Calculated properties

With r2SCAN0, we obtain for In3PAs2 (Imm2) a computed smallest direct gap of 1.433 eV. Experiment gives In3PAs2 (alloy, F-43m) a band gap of 0.7 eV (0 K, transmission edge and photoluminescence).
Calculations on NbCoSi (F-43m) (cell parameters taken from VCoSi) with EV93 yield a computed smallest direct gap of 1.073 eV.
With AM05, we obtain for LiBeAs (P63/mmc) a computed smallest direct gap of 1.822 eV.
Calculations on 2H-YCuO2 (P63/mmc) (+1% biaxial strain in the (0001) plane) with r2SCAN+rVV10 yield a computed smallest direct gap of 2.964 eV.